DFT results

calcite-type ZnCO3; PBE+D3; V/N: 9.6 A^3/atom [experimental value: volume 9.39 Å³/atom (diffraction)]
orthorhombic Bi2I4O13 (space group No. 19); optB88-vdW; V/N: 15.8 A^3/atom [experimental value: volume 15.62 Å³/atom (163 K, diffraction)]